Simulation summary

[r2SCAN meta-GGA] SrMgZrVO6 (space group F-43m): computed band gap = 0.00 eV
[GFN1-xTB (tight binding)] hexagonal MoS4Ti (space group P-6m2), (0001) biaxial strain, ε = -1% (remark: doubtful: it relaxed to a cell whose proportions differ from the given one's by over 8%): computed band gap = 0.18 eV
[HSE06 hybrid DFT] orthorhombic aluminum monoxide (AlO) (space group Imm2), (010) biaxial strain, ε = -2%: computed band gap = 3.02 eV
[rMS-RPBEl] cubic BiNaO6PbTi (space group F-43m): computed band gap = 0.90 eV
[HSE06 hybrid DFT] cubic Ba4NaO12Ta3 (space group Im-3m), +1.5% [110]/[001] shear strain: computed band gap = 4.63 eV
[r2SCANh] PdS2O5 (space group C2/c), +2.4% biaxial strain in the (010) plane: computed band gap = 2.06 eV
[r2SCAN meta-GGA] GaAl6P2As5 (space group Imm2): computed band gap = 1.76 eV
[HISS] orthorhombic NbPt2 (space group Immm): computed band gap = 0.00 eV
[rMS-RPBEl] hexagonal Mn3N (space group P6_322): computed band gap = 0.00 eV
[N12] monoclinic Pd3Si4 (space group C2/m): computed band gap = 0.00 eV
[HSE12] tetragonal Co5CuPt (space group I4mm): computed band gap = 0.00 eV
[DFT-LDA] tetragonal AlGa2Hf (space group P4/mmm): computed band gap = 0.00 eV
[GW (G₀W₀@r2SCAN)] Al5P2AsSb2 (space group R3m): computed band gap = 1.04 eV
[GAM] rhombohedral FOTb: computed band gap = 0.00 eV
[HLE17] B11 AgTi, uniaxially strained by -0.8% along [110]: computed band gap = 0.00 eV
[DD-r2SCANH] trigonal B2CaF8 (space group P-3m1): computed band gap = 14.60 eV
[HSE06 hybrid DFT] orthorhombic CdSSeZn (space group Pmm2): computed band gap = 2.06 eV [measured: Cd0.5Zn0.5S0.5Se0.5 (wurtzite, P63mc): band gap = 2.43 eV (film, 300 K, optical transmission)]
[HSE06 hybrid DFT] triclinic C6H28N6S6Pb2 (space group P-1): computed band gap = 2.81 eV
[rVV10] monoclinic C2H6Mg (space group P2_1/c): computed band gap = 3.36 eV
[v2-sregTM] ScIrCo2 (space group P4/mmm), on the lattice of ScIrRh2: computed band gap = 0.00 eV
[HISS] TaRh (space group Pm-3m): computed band gap = 0.00 eV [measured: TaRh (phase not stated): band gap = 0 eV (a metal, no gap)]
[GAM] trigonal NiPt2Si2 (space group P3m1): computed band gap = 0.00 eV
[HSE06 hybrid DFT] tetragonal Ca6GeO2Si (space group P4/mmm): computed band gap = 0.48 eV [measured: Ca6GeO2Si (alloy, Pnma): band gap = 0.84 eV (diffuse reflectance)]
[DFT-LDA] C30H18 (space group C2/c), at 4 GPa: computed band gap = 0.98 eV